La2Pd4In3Si (lanthanum palladium indium silicide) [P-4m2] | r²SCAN | density ρ 8.180 g/cm³ | average nearest-neighbor distance ⟨dNN⟩ 2.780 Å | lattice parameter along the a axis 4.605 Å | lattice constant c 10.30 Å | d_avg (In site to first-shell neighbours) 2.636 Å
eta-AuSn4 [Ccce] | SevenNet-l3i5 (machine-learned potential) | E_f -0.07 eV per atom [experiment: AuSn4 (η, PtSn4 type, Aea2): formation enthalpy -39.5 kJ/mol]
MgCdGe2As4 [P1] | HSE06 | calculated band-gap energy 0.99 eV
cubic cesium manganese trichloride, biaxially strained by -3% in the (001) plane | r²SCAN | net magnetization 0.00 μ_B/atom
Mn4NiIr3 intermetallic [I4/mmm] | PBEsol (remark: without LO-TO splitting) | maximum zone-center phonon frequency (no LO-TO splitting) 288 cm-1
Ni2AgS4 (nickel silver sulfide) [P2/m], biaxially strained by -2.4% in the (001) plane | r²SCAN | V/N 16.7 Å^3/atom
Cr2GaN (chromium gallium nitride) [R3m], ferromagnetic configuration | vdW-DF-C09 | DOS near EF (about ±0.4 eV) 1.040 states/eV per atom | spin polarisation in the vicinity of the Fermi level 5.96 % | maximum site-projected spin moment 0.200 Bohr magnetons [experiment: Cr2GaN (P63/mmc): ordered moment 1.56 μB (for Cr, 6 K, neutron powder diffraction)]
SrScFe4Ge4 (strontium scandium iron germanide) [C2/m] | MACE-MPA-0 (machine-learned potential) | V/N 16.4 Å^3/atom